1. Ga2S3(010) surface in Cm, 7.3 Å film: WC (remark: doubtful: the cells may differ in a second way, such as a distortion that only some of them made, so their differences needn't come from the stated change) computed electronic band gap 2.4 eV [experiment: bulk Ga2S3 (monoclinic, Cc): band gap 3.05 eV (single crystal, 300 K, thermoreflectance)]
2. Sr3Ni3Ga4 in R3m: r2SCAN computed electronic band gap 0.0 eV